Computed values

- AlIn$_{2}$ScN$_{4}$ [C2/m, no. 12]: revTPSS calculated minimum direct energy gap 1.831 eV
- VAsI, 2D form: GGA-PBEsol magnetization M 0.33 Bohr magnetons per atom
- tetragonal perovskite SRO [I4/mcm, no. 140], +1% [110] uniaxial strain: GGA-PBE V/N 12.5 Å³ per atom; vs experimental value: unstrained SrRuO3 (Pnma): volume = 12.08 Å³/atom (diffraction)
- AlIn$_{2}$N$_{3}$ [P-3m1, no. 164]: GGA-PBE calculated band gap 0.93 eV
- ZnCNi$_{3}$ [Pm-3m, no. 221], (001)-plane biaxial strain: +1%: GGA-PBEsol density of states within about 0.2 eV of the Fermi energy 0.813 states/eV per atom, strain energy per atom 2.744 meV atom⁻¹, average in-plane normal stress (+ tensile, − compressive) 4.165 GPa
- Re$_{4}$S$_{3}$Se$_{3}$Te$_{2}$ [Pm, no. 6]: LAK density of states within about 0.4 eV of the Fermi energy 0.249 states/eV per atom
- SnVS$_{4}$ [Cmmm, no. 65], external pressure of 3 GPa: r2SCAN meta-GGA calculated band gap 0.00 eV
- SiMo$_{4}$Ge$_{7}$ [Pm, no. 6], (001)-plane biaxial strain: +3%: GGA-PBEsol density of states within about 0.4 eV of the Fermi energy 0.165 states/eV per atom, strain energy per atom 28.66 meV atom⁻¹, average in-plane normal stress (+ tensile, − compressive) 9.598 GPa
- SiTi [Fm-3m, no. 225], biaxially strained by -1.5% in the (001) plane, cell otherwise fixed: GGA-PBEsol (remark: without LO-TO splitting) top zone-centre optical mode 433 cm^-1
- AgZrTeSe [R3m, no. 160], external pressure of 2 GPa: GGA-PBEsol V/N 22.2 Å³ per atom
- ScSbSe$_{2}$Te [R3m, no. 160], +1.5% [1-100] uniaxial strain: PBE+D3(BJ) calculated band gap 0.54 eV
- Ge$_{2}$Si [I-4m2, no. 119], (001)-plane biaxial strain: +1%: r2SCAN meta-GGA calculated minimum direct energy gap 0.566 eV
- Zn$_{3}$MgO$_{4}$ [I-42m, no. 121], (100)-plane biaxial strain: -1.5%: PET-OMat-S+D3(BJ) (machine-learned potential) V/N 12.0 Å³ per atom
- TaSi$_{4}$CGe$_{4}$ [R3m, no. 160]: PET-MAD-S 1.6 (machine-learned potential) shear modulus (VRH average) 33.73 GPa, Young's modulus (Voigt–Reuss–Hill average) 89.25 GPa, elastic constant C$_{11}$ 119.4 GPa, elastic constant C$_{12}$ 44.34 GPa, elastic constant C$_{13}$ 68.67 GPa, elastic constant C$_{33}$ 184.2 GPa
- SnSi$_{3}$O$_{8}$ [Immm, no. 71], (010)-plane biaxial strain: -1.5%: HSE06 hybrid DFT calculated minimum direct energy gap 5.939 eV
- Pt$_{3}$Ti$_{3}$Ge$_{2}$Si [C222$_{1}$, no. 20]: PET-MAD-S 1.6+D3(BJ) (machine-learned potential) V/N 17.0 Å³ per atom
- MoReTe$_{4}$ [P-6m2, no. 187]: r2SCAN+rVV10 density of states within about 0.2 eV of the Fermi energy 0.316 states/eV per atom, near-E$_{F}$ spin polarization 78.28 %, largest local magnetic moment (spin contribution) 1.011 Bohr magnetons
- rock-salt TiN [Fm-3m], +1% uniaxial strain along [001]: MEAM (force field) strain energy per atom 1.623 meV atom⁻¹, tension-positive uniaxial stress 5.338 GPa
- lithium niobate-type magnesium titanate: SevenNet-0 (machine-learned potential) lowest zone-center optical phonon frequency (negative if imaginary) 217.6 cm^-1
- LiTaO3 [P21/c]: GGA-PBEsol ⟨d⟩ from the Ta site to its 6 NNs 1.998 Å
- NiPtCd$_{4}$Li$_{2}$ [R-3m, no. 166]: PET-OMat-S (machine-learned potential) V/N 16.9 Å³ per atom
- SnPbSTe [P4/mmm, no. 123]: revTPSS formation energy -0.33 eV atom⁻¹
- TiZrHf$_{2}$O$_{8}$ [Pmm2, no. 25]: r2SCAN meta-GGA (remark: doubtful) effective mass of electrons 3.35 m_0
- SnMgO$_{2}$ [P2$_{1}$/m, no. 11], +0.5% [010] uniaxial strain: LAK hole effective mass (harmonic mean over directions) 1.525 m_0